Calculated properties

Q: What does r2SCAN give for Na4Ba2SrCaBi4 (C2/m)?
A: The density is 5.405 g/cm³, the mean distance to the nearest neighbour is 3.231 Å, the lattice constant a is 19.21 Å, the lattice constant b is 5.283 Å, the lattice constant c is 9.153 Å and the β of the conventional cell is 118.4 °.

Task: estimate the HSE06+D3 result for krypton (#225).
Answer: density 2.488 g/cm³, mean distance to the nearest neighbour 4.293 Å, lattice constant a 6.071 Å and mean distance from the Kr site to its 12 nearest neighbours 4.293 Å
In experiments on Kr (Fm-3m), a = 5.721 Å (fcc). In experiments on Kr (solid, Fm-3m), the density is 3.09 g/cm³ (solid, cryogenic).

Q: What does r2SCAN give for strontium copper oxychloride (#139)?
A: The density is 4.577 g/cm³, the mean distance to the nearest neighbour is 2.418 Å, the lattice constant a is 3.962 Å, the lattice constant c is 15.79 Å and the mean distance from the Sr site to its 4 nearest neighbours is 2.606 Å.
Experimentally, it has a = 3.972, c = 15.613 Å (K2NiF4-type body-centred tetragonal, 300 K, neutron diffraction).

Q: What does r2SCAN give for Pd5In2 (Cccm)?
A: The density is 10.80 g/cm³, the mean distance to the nearest neighbour is 2.742 Å, the lattice constant a is 6.549 Å, the lattice constant b is 12.52 Å, the lattice constant c is 5.714 Å and the mean distance from the Pd site to its first shell of neighbours is 2.830 Å.